Relaxed structures from a DFT study of Mg on C's site in C (Fd-3m)

They can include metastable forms and reference structures, such as a clean host or a free molecule. Learned potentials proposed many of the starting structures, and made any amorphous part.

A periodic cell (C127Mg, charge +4), relaxed in HSE06 with forces of up to 0.12 eV/Å left:
128
Lattice="7.1195 -7.1195 0 7.1195 0 7.1195 0 -7.1195 7.1195" pbc="T T T"
C 4.869 -3.973 1.36
C 3.151 -2.255 1.373
C 6.476 -5.584 1.535
C 1.57 -0.677 1.576
C 7.567 -8.465 2.244
C 5.772 -6.67 2.242
C 4 -4.889 2.231
C 2.231 -3.123 2.234
C 6.682 -7.557 3.135
C 4.869 -5.762 3.147
C 8.45 -5.787 3.135
C 3.121 -4.002 3.118
C 6.653 -3.974 3.145
C 4.901 -2.223 3.12
C 1.362 -2.256 3.155
C 3.149 -0.475 3.152
C 7.556 -10.231 4.008
C 5.784 -8.453 4.011
C 9.349 -8.455 4.02
C 4.004 -6.683 4.009
C 7.565 -6.673 4.018
C 2.23 -4.886 3.997
C 5.786 -4.89 4.017
C 4.011 -3.111 4.009
C 6.678 -9.338 4.901
C 4.899 -7.559 4.902
C 8.457 -7.561 4.908
C 6.678 -5.781 4.906
C 10.233 -5.78 4.901
C 3.149 -5.747 4.866
C 1.361 -3.966 4.863
C 4.901 -3.999 4.897
C 8.458 -4.005 4.901
C 3.12 -2.22 4.899
C 6.653 -2.247 4.871
C 4.868 -0.459 4.869
C 7.566 -11.996 5.773
C 5.784 -10.228 5.786
C 9.35 -10.219 5.783
C 4.009 -8.453 5.786
C 11.119 -8.452 5.785
C 7.565 -8.449 5.79
C 2.236 -6.675 5.78
C 5.789 -6.672 5.79
C 9.346 -6.671 5.79
C 4.02 -4.887 5.785
C 7.567 -4.891 5.79
C 5.785 -3.119 5.787
C 1.568 -5.545 6.443
C 6.476 -0.637 6.481
C 3.151 -3.966 6.644
C 6.682 -11.104 6.682
C 4.899 -9.337 6.68
C 8.457 -9.332 6.678
C 3.134 -7.554 6.685
C 6.68 -7.558 6.681
C 10.231 -7.561 6.678
C 4.906 -5.78 6.678
C 8.456 -5.782 6.678
C 12.002 -5.785 6.682
C 6.678 -4.007 6.678
C 10.233 -4.004 6.678
C 4.869 -2.249 6.657
C 8.451 -2.237 6.684
Mg 7.628 -13.792 7.57
C 5.774 -11.997 7.567
C 9.355 -12.002 7.573
C 4.004 -10.23 7.556
C 7.565 -10.221 7.566
C 11.124 -10.232 7.581
C 2.236 -8.458 7.564
C 12.893 -8.463 7.569
C 5.79 -8.45 7.567
C 9.345 -8.448 7.568
C 4.019 -6.672 7.567
C 7.568 -6.669 7.569
C 11.119 -6.67 7.568
C 5.789 -4.891 7.569
C 9.344 -4.893 7.568
C 7.567 -3.12 7.57
C 3.134 -5.789 8.449
C 8.45 -11.103 8.451
C 6.678 -9.333 8.458
C 10.233 -9.338 8.458
C 4.907 -7.561 8.458
C 8.456 -7.56 8.456
C 12.001 -7.556 8.454
C 6.678 -5.782 8.456
C 10.23 -5.781 8.458
C 4.899 -4.005 8.458
C 8.458 -4.009 8.458
C 6.683 -2.237 8.453
C 11.126 -12.009 9.35
C 5.786 -10.222 9.349
C 9.348 -10.23 9.349
C 12.904 -10.232 9.349
C 11.124 -8.452 9.349
C 7.567 -8.449 9.347
C 5.789 -6.67 9.347
C 9.345 -6.671 9.345
C 7.566 -4.892 9.346
C 9.355 -13.785 9.357
C 7.57 -12 9.358
C 4.021 -8.454 9.352
C 10.237 -11.12 10.239
C 8.457 -9.338 10.234
C 12.017 -9.339 10.237
C 6.678 -7.561 10.231
C 10.233 -7.56 10.235
C 4.899 -5.781 10.234
C 8.458 -5.78 10.229
C 6.677 -4.004 10.234
C 11.123 -13.777 11.126
C 9.348 -12.009 11.128
C 12.904 -12.008 11.126
C 7.582 -10.231 11.128
C 11.127 -10.229 11.129
C 5.785 -8.451 11.12
C 9.347 -8.452 11.125
C 7.566 -6.67 11.118
C 12.017 -11.121 12.018
C 10.235 -9.339 12.019
C 8.452 -7.555 12.001
C 6.683 -5.785 12.001
C 12.892 -13.79 12.894
C 11.124 -12.009 12.906
C 9.347 -10.232 12.907
C 7.57 -8.46 12.898

A periodic cell (C127Mg, charge +3, net moment 1 μB), relaxed in HSE06:
128
Lattice="7.1195 -7.1195 0 7.1195 0 7.1195 0 -7.1195 7.1195" pbc="T T T"
C 4.872 -3.972 1.354
C 3.145 -2.247 1.351
C 6.474 -5.575 1.54
C 1.538 -0.649 1.544
C 7.574 -8.474 2.25
C 5.779 -6.67 2.239
C 4.002 -4.887 2.227
C 2.232 -3.119 2.228
C 6.685 -7.558 3.13
C 4.872 -5.762 3.143
C 8.456 -5.786 3.13
C 3.118 -3.999 3.114
C 6.655 -3.973 3.142
C 1.349 -2.249 3.144
C 4.898 -2.219 3.114
C 3.145 -0.455 3.143
C 7.564 -10.229 4.005
C 5.787 -8.451 4.008
C 9.351 -8.453 4.015
C 4.011 -6.678 4.003
C 7.569 -6.671 4.014
C 2.232 -4.886 3.994
C 5.787 -4.888 4.014
C 4.011 -3.11 4.005
C 6.681 -9.338 4.897
C 4.902 -7.558 4.898
C 8.461 -7.56 4.902
C 3.146 -5.765 4.866
C 6.681 -5.779 4.901
C 10.238 -5.78 4.897
C 1.349 -3.971 4.865
C 4.898 -4 4.895
C 8.461 -4.003 4.897
C 3.118 -2.22 4.894
C 6.655 -2.246 4.867
C 4.872 -0.457 4.866
C 7.574 -11.984 5.759
C 5.787 -10.227 5.783
C 9.351 -10.219 5.78
C 4.01 -8.45 5.783
C 11.122 -8.452 5.782
C 7.568 -8.448 5.786
C 2.251 -6.666 5.763
C 5.791 -6.67 5.786
C 9.348 -6.669 5.787
C 4.019 -4.886 5.781
C 7.569 -4.891 5.787
C 5.787 -3.119 5.783
C 1.541 -5.569 6.463
C 6.474 -0.645 6.47
C 6.686 -11.104 6.676
C 4.902 -9.337 6.675
C 8.461 -9.333 6.673
C 3.132 -7.554 6.68
C 6.681 -7.558 6.676
C 10.234 -7.56 6.675
C 4.905 -5.779 6.673
C 8.459 -5.781 6.676
C 12.006 -5.785 6.678
C 3.145 -3.972 6.657
C 6.68 -4.006 6.675
C 10.238 -4.002 6.675
C 4.871 -2.247 6.655
C 8.457 -2.234 6.681
Mg 7.597 -13.786 7.562
C 5.78 -11.996 7.563
C 9.369 -11.988 7.562
C 4.011 -10.231 7.555
C 7.569 -10.22 7.563
C 11.13 -10.228 7.573
C 2.25 -8.469 7.566
C 12.9 -8.462 7.566
C 5.791 -8.448 7.563
C 9.348 -8.447 7.565
C 4.018 -6.669 7.564
C 7.569 -6.669 7.564
C 11.123 -6.669 7.565
C 5.79 -4.892 7.565
C 9.348 -4.891 7.564
C 7.569 -3.119 7.565
C 8.457 -11.104 8.448
C 3.131 -5.785 8.449
C 6.68 -9.333 8.454
C 10.238 -9.336 8.453
C 4.905 -7.56 8.454
C 8.459 -7.558 8.453
C 12.005 -7.555 8.45
C 6.681 -5.781 8.453
C 10.233 -5.779 8.454
C 4.902 -4.002 8.454
C 8.461 -4.006 8.455
C 6.686 -2.235 8.453
C 11.13 -12.009 9.345
C 5.787 -10.22 9.346
C 9.351 -10.227 9.345
C 12.907 -10.232 9.346
C 4.019 -8.452 9.347
C 11.127 -8.451 9.346
C 7.57 -8.447 9.342
C 5.79 -6.668 9.342
C 9.347 -6.67 9.342
C 7.568 -4.891 9.342
C 9.37 -13.792 9.366
C 7.576 -11.998 9.355
C 10.24 -11.12 10.234
C 8.461 -9.337 10.231
C 12.021 -9.339 10.233
C 6.68 -7.559 10.227
C 10.238 -7.558 10.231
C 4.902 -5.78 10.232
C 8.46 -5.778 10.227
C 6.682 -4.001 10.232
C 11.13 -13.781 11.125
C 9.351 -12.008 11.126
C 12.907 -12.007 11.121
C 7.584 -10.229 11.124
C 11.129 -10.229 11.124
C 5.787 -8.45 11.115
C 9.351 -8.451 11.122
C 7.569 -6.669 11.114
C 12.02 -11.12 12.014
C 10.239 -9.339 12.015
C 8.457 -7.553 11.999
C 6.686 -5.782 11.998
C 12.899 -13.789 12.889
C 11.127 -12.008 12.903
C 9.35 -10.231 12.903
C 7.576 -8.46 12.893

A periodic cell (C127Mg, charge +2), relaxed in HSE06:
128
Lattice="7.1195 -7.1195 0 7.1195 0 7.1195 0 -7.1195 7.1195" pbc="T T T"
C 3.142 -2.243 1.348
C 4.868 -3.973 1.356
C 1.519 -0.616 1.519
C 6.463 -5.571 1.551
C 5.773 -6.666 2.248
C 3.997 -4.887 2.233
C 2.229 -3.117 2.231
C 7.585 -8.473 2.253
C 6.686 -7.559 3.131
C 4.868 -5.766 3.148
C 8.459 -5.788 3.13
C 3.113 -3.999 3.12
C 6.656 -3.976 3.145
C 1.341 -2.245 3.144
C 4.894 -2.219 3.117
C 3.144 -0.447 3.145
C 7.567 -10.231 4.008
C 5.788 -8.451 4.011
C 9.35 -8.453 4.015
C 4.01 -6.677 4.007
C 7.569 -6.671 4.016
C 2.23 -4.888 4.001
C 5.784 -4.889 4.019
C 4.008 -3.111 4.009
C 6.682 -9.34 4.9
C 4.902 -7.56 4.9
C 8.46 -7.562 4.903
C 3.143 -5.775 4.872
C 6.679 -5.78 4.904
C 10.237 -5.781 4.901
C 1.34 -3.977 4.873
C 4.894 -4.003 4.9
C 8.46 -4.003 4.901
C 3.113 -2.222 4.898
C 6.655 -2.246 4.872
C 4.868 -0.456 4.869
C 7.585 -11.987 5.764
C 5.789 -10.229 5.788
C 9.349 -10.225 5.786
C 4.011 -8.45 5.788
C 11.117 -8.454 5.784
C 7.567 -8.45 5.79
C 2.255 -6.658 5.766
C 5.79 -6.671 5.79
C 9.346 -6.67 5.79
C 4.015 -4.891 5.787
C 7.568 -4.892 5.79
C 5.785 -3.121 5.787
C 1.516 -5.608 6.5
C 6.463 -0.649 6.465
C 6.688 -11.111 6.679
C 4.902 -9.339 6.678
C 8.46 -9.337 6.677
C 3.13 -7.556 6.681
C 6.68 -7.56 6.679
C 10.232 -7.561 6.678
C 4.904 -5.78 6.678
C 8.459 -5.781 6.68
C 12.005 -5.785 6.682
C 3.142 -3.979 6.67
C 6.679 -4.005 6.679
C 10.237 -4.002 6.679
C 4.868 -2.249 6.66
C 8.459 -2.229 6.685
Mg 7.538 -13.793 7.571
C 5.777 -11.996 7.569
C 9.371 -11.993 7.56
C 4.01 -10.232 7.561
C 7.569 -10.225 7.568
C 11.13 -10.229 7.575
C 2.252 -8.468 7.576
C 12.896 -8.465 7.566
C 5.79 -8.449 7.568
C 9.345 -8.45 7.569
C 4.015 -6.671 7.568
C 7.568 -6.671 7.568
C 11.121 -6.671 7.568
C 5.79 -4.892 7.569
C 9.346 -4.891 7.568
C 7.568 -3.116 7.568
C 8.459 -11.112 8.451
C 6.679 -9.337 8.458
C 10.237 -9.339 8.457
C 4.904 -7.561 8.458
C 8.458 -7.559 8.457
C 12.005 -7.556 8.454
C 3.13 -5.785 8.456
C 6.681 -5.781 8.457
C 10.233 -5.78 8.458
C 4.902 -4.002 8.458
C 8.459 -4.004 8.459
C 6.688 -2.23 8.457
C 11.13 -12.01 9.348
C 9.349 -10.23 9.348
C 12.908 -10.231 9.348
C 4.016 -8.451 9.349
C 11.126 -8.452 9.349
C 7.568 -8.449 9.346
C 5.79 -6.67 9.346
C 9.346 -6.67 9.347
C 7.568 -4.891 9.346
C 9.375 -13.802 9.37
C 7.575 -12.001 9.359
C 5.784 -10.221 9.35
C 10.239 -11.121 10.237
C 8.459 -9.339 10.235
C 12.021 -9.34 10.238
C 6.68 -7.56 10.232
C 10.238 -7.56 10.235
C 4.902 -5.781 10.236
C 8.459 -5.78 10.233
C 6.681 -4.001 10.236
C 11.129 -13.784 11.13
C 9.349 -12.009 11.129
C 12.907 -12.009 11.126
C 7.58 -10.23 11.128
C 11.128 -10.23 11.128
C 5.784 -8.452 11.117
C 9.35 -8.451 11.126
C 7.568 -6.671 11.121
C 12.021 -11.12 12.018
C 10.239 -9.339 12.019
C 8.46 -7.553 12.006
C 6.686 -5.782 12.005
C 12.893 -13.794 12.888
C 11.126 -12.009 12.906
C 9.349 -10.231 12.907
C 7.574 -8.459 12.897

A periodic cell (C127Mg, charge +2), relaxed in HSE06:
128
Lattice="7.1195 -7.1195 0 7.1195 0 7.1195 0 -7.1195 7.1195" pbc="T T T"
C 4.871 -3.977 1.349
C 3.143 -2.243 1.35
C 6.482 -5.597 1.529
C 1.539 -0.64 1.545
C 3.999 -4.889 2.231
C 2.229 -3.119 2.231
C 7.573 -8.477 2.257
C 5.764 -6.666 2.253
C 6.681 -7.558 3.132
C 4.87 -5.774 3.145
C 8.457 -5.786 3.131
C 3.117 -4.001 3.117
C 6.662 -3.98 3.142
C 1.343 -2.246 3.146
C 4.898 -2.221 3.118
C 3.146 -0.449 3.147
C 7.563 -10.23 4.008
C 5.785 -8.452 4.011
C 9.349 -8.454 4.019
C 4.007 -6.675 4.007
C 7.567 -6.672 4.017
C 2.23 -4.888 3.998
C 5.784 -4.891 4.018
C 4.008 -3.111 4.008
C 6.679 -9.34 4.9
C 4.901 -7.56 4.9
C 8.458 -7.562 4.905
C 3.146 -5.773 4.87
C 6.679 -5.781 4.904
C 10.236 -5.781 4.901
C 1.343 -3.976 4.871
C 4.898 -4.001 4.899
C 8.458 -4.003 4.901
C 3.117 -2.221 4.899
C 6.662 -2.242 4.875
C 4.87 -0.448 4.872
C 7.573 -11.984 5.76
C 5.786 -10.23 5.787
C 9.348 -10.223 5.785
C 4.01 -8.452 5.787
C 7.566 -8.45 5.79
C 11.118 -8.452 5.786
C 2.257 -6.662 5.76
C 5.789 -6.671 5.79
C 9.345 -6.67 5.79
C 4.018 -4.889 5.785
C 7.567 -4.892 5.791
C 5.785 -3.118 5.788
C 1.538 -5.582 6.472
C 6.482 -0.624 6.488
C 6.683 -11.112 6.681
C 4.901 -9.339 6.679
C 8.458 -9.337 6.678
C 3.131 -7.556 6.68
C 6.679 -7.56 6.679
C 10.232 -7.561 6.678
C 4.904 -5.78 6.678
C 8.457 -5.781 6.68
C 12.004 -5.784 6.681
C 3.143 -3.979 6.667
C 6.679 -4.004 6.678
C 10.236 -4.002 6.679
C 4.871 -2.245 6.668
C 8.456 -2.229 6.683
Mg 7.605 -13.791 7.569
C 5.768 -11.993 7.571
C 9.372 -11.99 7.566
C 4.007 -10.231 7.562
C 7.567 -10.225 7.567
C 11.127 -10.23 7.574
C 2.252 -8.471 7.57
C 12.888 -8.468 7.566
C 5.789 -8.45 7.568
C 9.344 -8.45 7.568
C 4.016 -6.671 7.568
C 7.567 -6.671 7.568
C 11.12 -6.671 7.568
C 5.789 -4.892 7.569
C 9.345 -4.891 7.568
C 7.567 -3.116 7.569
C 8.456 -11.112 8.453
C 6.679 -9.337 8.458
C 10.235 -9.339 8.457
C 4.904 -7.561 8.458
C 8.457 -7.56 8.457
C 12.004 -7.557 8.456
C 3.131 -5.785 8.456
C 6.68 -5.781 8.457
C 10.232 -5.78 8.458
C 4.901 -4.002 8.457
C 8.458 -4.004 8.458
C 6.683 -2.229 8.456
C 11.129 -12.009 9.349
C 5.785 -10.223 9.349
C 9.347 -10.229 9.349
C 12.905 -10.231 9.349
C 11.124 -8.452 9.349
C 7.567 -8.449 9.345
C 5.789 -6.67 9.346
C 9.345 -6.671 9.346
C 7.566 -4.891 9.346
C 9.377 -13.798 9.376
C 7.57 -12 9.362
C 4.018 -8.453 9.352
C 10.237 -11.121 10.237
C 8.458 -9.339 10.235
C 12.018 -9.34 10.238
C 6.679 -7.561 10.232
C 10.236 -7.56 10.235
C 4.901 -5.781 10.236
C 8.458 -5.78 10.232
C 6.679 -4.001 10.236
C 11.127 -13.785 11.129
C 9.348 -12.01 11.131
C 12.905 -12.008 11.125
C 7.576 -10.23 11.128
C 11.126 -10.23 11.128
C 5.784 -8.45 11.119
C 9.348 -8.451 11.125
C 7.567 -6.669 11.12
C 12.017 -11.121 12.018
C 10.237 -9.339 12.018
C 8.457 -7.555 12.005
C 6.681 -5.783 12.004
C 12.884 -13.795 12.883
C 11.124 -12.009 12.907
C 9.347 -10.231 12.907
C 7.57 -8.46 12.894

A periodic cell (C127Mg, charge +1, net moment 1 μB), relaxed in HSE06:
128
Lattice="7.1195 -7.1195 0 7.1195 0 7.1195 0 -7.1195 7.1195" pbc="T T T"
C 4.875 -3.982 1.33
C 3.144 -2.252 1.337
C 6.505 -5.612 1.491
C 1.557 -0.668 1.554
C 7.571 -8.483 2.249
C 5.763 -6.663 2.239
C 3.999 -4.892 2.22
C 2.229 -3.126 2.223
C 6.679 -7.559 3.117
C 4.876 -5.782 3.129
C 8.453 -5.785 3.117
C 3.118 -4.007 3.109
C 6.672 -3.982 3.13
C 1.342 -2.252 3.138
C 4.901 -2.224 3.109
C 3.145 -0.451 3.137
C 7.562 -10.234 3.999
C 5.784 -8.453 4
C 9.349 -8.458 4.011
C 4.006 -6.674 3.997
C 7.565 -6.673 4.005
C 2.226 -4.892 3.991
C 5.783 -4.892 4.006
C 4.007 -3.114 3.999
C 6.677 -9.342 4.889
C 4.898 -7.562 4.889
C 8.457 -7.564 4.893
C 3.139 -5.781 4.865
C 6.676 -5.783 4.892
C 10.235 -5.783 4.889
C 1.336 -3.98 4.864
C 4.898 -4.004 4.889
C 8.456 -4.004 4.889
C 3.118 -2.224 4.892
C 6.673 -2.244 4.867
C 4.875 -0.444 4.866
C 7.573 -11.985 5.749
C 5.784 -10.231 5.777
C 9.346 -10.226 5.776
C 4.006 -8.453 5.777
C 7.564 -8.452 5.78
C 11.119 -8.454 5.777
C 2.248 -6.661 5.751
C 5.786 -6.673 5.779
C 9.344 -6.672 5.78
C 4.013 -4.891 5.776
C 7.565 -4.895 5.779
C 5.784 -3.12 5.776
C 1.507 -5.6 6.484
C 6.506 -0.603 6.498
C 6.679 -11.114 6.669
C 4.898 -9.341 6.668
C 8.457 -9.339 6.668
C 3.125 -7.557 6.67
C 6.677 -7.562 6.669
C 10.233 -7.563 6.668
C 4.901 -5.782 6.667
C 8.456 -5.784 6.669
C 12.008 -5.784 6.669
C 3.14 -3.98 6.665
C 6.677 -4.007 6.667
C 10.235 -4.005 6.668
C 4.876 -2.244 6.666
C 8.452 -2.232 6.669
C 9.367 -11.987 7.546
C 12.882 -8.473 7.548
Mg 7.627 -13.831 7.599
C 5.761 -11.988 7.564
C 4.006 -10.234 7.555
C 7.564 -10.227 7.557
C 11.125 -10.231 7.559
C 2.253 -8.482 7.563
C 5.786 -8.452 7.557
C 9.343 -8.451 7.558
C 4.011 -6.673 7.558
C 7.565 -6.673 7.558
C 11.12 -6.672 7.557
C 5.787 -4.894 7.558
C 9.344 -4.895 7.557
C 7.565 -3.119 7.558
C 8.454 -11.114 8.444
C 6.676 -9.339 8.447
C 10.235 -9.341 8.447
C 4.902 -7.563 8.448
C 8.456 -7.562 8.447
C 12.008 -7.56 8.445
C 3.125 -5.786 8.442
C 6.677 -5.784 8.447
C 10.233 -5.783 8.447
C 4.898 -4.005 8.447
C 8.457 -4.008 8.448
C 6.678 -2.232 8.444
C 11.125 -12.012 9.338
C 5.784 -10.226 9.338
C 9.344 -10.23 9.337
C 12.904 -10.234 9.338
C 4.017 -8.457 9.342
C 7.565 -8.451 9.336
C 11.123 -8.452 9.337
C 5.787 -6.672 9.337
C 9.344 -6.673 9.336
C 7.564 -4.895 9.336
C 9.374 -13.799 9.368
C 7.557 -11.989 9.359
C 10.235 -11.122 10.226
C 8.456 -9.341 10.226
C 12.016 -9.341 10.226
C 6.677 -7.563 10.224
C 10.235 -7.562 10.226
C 4.897 -5.784 10.226
C 8.457 -5.783 10.223
C 6.676 -4.005 10.226
C 11.125 -13.79 11.119
C 9.345 -12.012 11.119
C 12.903 -12.012 11.115
C 7.568 -10.233 11.117
C 11.124 -10.232 11.117
C 5.784 -8.454 11.111
C 9.345 -8.452 11.115
C 7.564 -6.672 11.112
C 12.016 -11.122 12.007
C 10.235 -9.341 12.007
C 8.454 -7.559 11.997
C 6.678 -5.784 11.998
C 12.879 -13.8 12.872
C 11.123 -12.012 12.896
C 9.345 -10.234 12.897
C 7.556 -8.474 12.874

A periodic cell (C127Mg, charge +2, net moment 2 μB), relaxed in DD-RSH-CAM with forces of up to 0.22 eV/Å left:
128
Lattice="7.1195 -7.1195 0 7.1195 0 7.1195 0 -7.1195 7.1195" pbc="T T T"
C 4.867 -3.979 1.346
C 3.139 -2.249 1.344
C 6.476 -5.592 1.526
C 1.533 -0.647 1.539
C 5.768 -6.673 2.239
C 3.996 -4.894 2.224
C 2.225 -3.124 2.227
C 7.57 -8.484 2.25
C 6.68 -7.563 3.125
C 4.868 -5.773 3.139
C 8.455 -5.792 3.123
C 3.113 -4.005 3.112
C 6.654 -3.981 3.136
C 1.339 -2.251 3.141
C 4.894 -2.224 3.114
C 3.142 -0.452 3.14
C 7.56 -10.235 4.003
C 5.782 -8.456 4.004
C 9.346 -8.457 4.012
C 4.005 -6.681 4.001
C 7.564 -6.676 4.009
C 2.225 -4.892 3.993
C 5.782 -4.895 4.011
C 4.003 -3.115 4.003
C 6.676 -9.343 4.893
C 4.898 -7.564 4.894
C 8.455 -7.566 4.898
C 3.14 -5.775 4.868
C 6.676 -5.786 4.897
C 10.233 -5.786 4.894
C 1.34 -3.977 4.867
C 4.894 -4.003 4.893
C 8.455 -4.007 4.894
C 3.114 -2.223 4.895
C 6.658 -2.246 4.871
C 4.867 -0.451 4.868
C 7.57 -11.987 5.752
C 5.783 -10.233 5.781
C 9.347 -10.225 5.779
C 4.006 -8.456 5.781
C 7.562 -8.454 5.784
C 11.115 -8.456 5.781
C 2.25 -6.671 5.756
C 5.785 -6.675 5.785
C 9.341 -6.674 5.783
C 4.015 -4.891 5.779
C 7.564 -4.896 5.784
C 5.781 -3.123 5.782
C 1.533 -5.579 6.47
C 6.482 -0.624 6.493
C 6.681 -11.113 6.674
C 4.898 -9.343 6.672
C 8.456 -9.339 6.671
C 3.127 -7.562 6.674
C 6.676 -7.564 6.673
C 10.227 -7.565 6.672
C 4.9 -5.784 6.673
C 8.454 -5.786 6.673
C 12.001 -5.789 6.675
C 3.142 -3.978 6.665
C 6.676 -4.008 6.672
C 10.233 -4.008 6.673
C 4.868 -2.249 6.666
C 8.453 -2.234 6.676
Mg 7.61 -13.799 7.555
C 5.769 -11.999 7.562
C 9.373 -11.988 7.553
C 4.005 -10.236 7.555
C 7.564 -10.228 7.561
C 11.123 -10.233 7.565
C 2.249 -8.479 7.565
C 5.785 -8.453 7.562
C 9.341 -8.454 7.563
C 12.879 -8.479 7.554
C 4.011 -6.676 7.562
C 7.562 -6.674 7.562
C 11.117 -6.676 7.562
C 5.786 -4.895 7.562
C 9.341 -4.896 7.562
C 7.564 -3.121 7.563
C 8.454 -11.114 8.445
C 12.002 -7.563 8.448
C 3.128 -5.789 8.448
C 6.678 -2.235 8.448
C 6.676 -9.34 8.452
C 10.233 -9.343 8.451
C 4.901 -7.565 8.453
C 8.454 -7.564 8.451
C 6.676 -5.785 8.452
C 10.228 -5.785 8.451
C 4.897 -4.007 8.451
C 8.455 -4.009 8.453
C 7.571 -12.007 9.35
C 11.125 -12.013 9.344
C 5.781 -10.226 9.342
C 9.344 -10.232 9.342
C 12.902 -10.236 9.342
C 4.014 -8.457 9.346
C 7.564 -8.453 9.34
C 11.121 -8.456 9.343
C 5.786 -6.675 9.341
C 9.341 -6.675 9.34
C 7.562 -4.896 9.341
C 9.374 -13.804 9.369
C 10.234 -11.125 10.231
C 8.454 -9.343 10.23
C 12.015 -9.345 10.231
C 6.676 -7.565 10.228
C 10.233 -7.564 10.229
C 4.897 -5.786 10.231
C 8.455 -5.784 10.227
C 6.675 -4.006 10.231
C 11.123 -13.791 11.124
C 9.345 -12.014 11.124
C 12.902 -12.014 11.121
C 7.573 -10.236 11.121
C 11.122 -10.234 11.122
C 5.781 -8.455 11.114
C 9.344 -8.455 11.12
C 7.564 -6.674 11.116
C 12.015 -11.125 12.012
C 10.233 -9.344 12.013
C 8.452 -7.561 12.003
C 6.678 -5.789 12.002
C 12.878 -13.802 12.877
C 11.121 -12.014 12.9
C 9.344 -10.237 12.902
C 7.565 -8.47 12.887

A periodic cell (C127Mg, charge +1, net moment 3 μB), relaxed in DD-RSH-CAM:
128
Lattice="7.1195 -7.1195 0 7.1195 0 7.1195 0 -7.1195 7.1195" pbc="T T T"
C 4.873 -3.982 1.334
C 3.14 -2.249 1.337
C 6.498 -5.608 1.509
C 1.527 -0.639 1.526
C 5.758 -6.666 2.248
C 3.996 -4.894 2.224
C 2.226 -3.123 2.226
C 7.572 -8.483 2.251
C 6.678 -7.562 3.121
C 4.873 -5.784 3.135
C 8.452 -5.787 3.121
C 3.115 -4.006 3.111
C 6.672 -3.983 3.135
C 1.337 -2.249 3.137
C 4.897 -2.225 3.112
C 3.139 -0.449 3.136
C 7.563 -10.234 4.002
C 5.783 -8.455 4.003
C 9.345 -8.457 4.011
C 4.003 -6.676 4.002
C 7.563 -6.675 4.008
C 2.226 -4.892 3.994
C 5.782 -4.894 4.01
C 4.004 -3.115 4.003
C 6.676 -9.344 4.893
C 4.897 -7.564 4.893
C 8.455 -7.565 4.897
C 3.139 -5.781 4.868
C 6.675 -5.785 4.897
C 10.234 -5.785 4.893
C 1.336 -3.981 4.868
C 4.897 -4.006 4.893
C 8.455 -4.007 4.894
C 3.115 -2.224 4.894
C 6.671 -2.247 4.87
C 4.873 -0.446 4.87
C 7.572 -11.987 5.755
C 5.783 -10.233 5.782
C 9.345 -10.227 5.779
C 4.006 -8.455 5.781
C 7.563 -8.454 5.784
C 11.116 -8.456 5.78
C 2.25 -6.667 5.756
C 5.785 -6.675 5.784
C 9.343 -6.675 5.783
C 4.012 -4.892 5.779
C 7.564 -4.896 5.784
C 5.782 -3.122 5.781
C 1.525 -5.593 6.48
C 6.498 -0.621 6.496
C 6.678 -11.116 6.675
C 4.896 -9.343 6.673
C 8.456 -9.34 6.672
C 3.125 -7.562 6.675
C 6.676 -7.564 6.673
C 10.231 -7.565 6.673
C 4.9 -5.784 6.672
C 8.455 -5.786 6.673
C 12.007 -5.787 6.675
C 3.139 -3.981 6.668
C 6.675 -4.009 6.672
C 10.234 -4.006 6.673
C 4.872 -2.248 6.67
C 8.452 -2.234 6.675
Mg 7.589 -13.796 7.564
C 5.759 -11.989 7.571
C 9.369 -11.989 7.554
C 4.003 -10.235 7.561
C 7.563 -10.229 7.562
C 11.123 -10.234 7.564
C 2.25 -8.48 7.57
C 5.785 -8.454 7.561
C 9.342 -8.454 7.563
C 12.878 -8.48 7.553
C 4.01 -6.675 7.562
C 7.563 -6.674 7.562
C 11.119 -6.675 7.562
C 5.785 -4.896 7.563
C 9.342 -4.896 7.561
C 7.563 -3.121 7.562
C 8.452 -11.115 8.45
C 12.007 -7.562 8.449
C 3.125 -5.788 8.449
C 6.678 -2.233 8.449
C 6.675 -9.341 8.452
C 10.234 -9.343 8.452
C 4.9 -7.565 8.452
C 8.455 -7.564 8.451
C 6.676 -5.786 8.452
C 10.231 -5.785 8.452
C 4.896 -4.006 8.452
C 8.456 -4.009 8.452
C 11.125 -12.014 9.343
C 5.782 -10.227 9.343
C 9.344 -10.232 9.342
C 12.903 -10.236 9.342
C 4.013 -8.457 9.345
C 7.564 -8.453 9.34
C 11.122 -8.455 9.343
C 5.785 -6.675 9.341
C 9.342 -6.675 9.341
C 7.563 -4.896 9.341
C 9.37 -13.802 9.368
C 7.556 -11.99 9.366
C 10.235 -11.125 10.231
C 8.454 -9.343 10.231
C 12.015 -9.345 10.231
C 6.676 -7.565 10.228
C 10.234 -7.564 10.23
C 4.897 -5.786 10.231
C 8.455 -5.784 10.228
C 6.676 -4.006 10.231
C 11.123 -13.793 11.122
C 9.344 -12.014 11.123
C 12.903 -12.014 11.121
C 7.566 -10.235 11.122
C 11.123 -10.234 11.122
C 5.781 -8.456 11.114
C 9.344 -8.455 11.12
C 7.563 -6.674 11.116
C 12.015 -11.125 12.012
C 10.234 -9.344 12.013
C 8.452 -7.562 12.003
C 6.678 -5.788 12.003
C 12.877 -13.803 12.876
C 11.122 -12.014 12.901
C 9.343 -10.237 12.902
C 7.556 -8.479 12.877
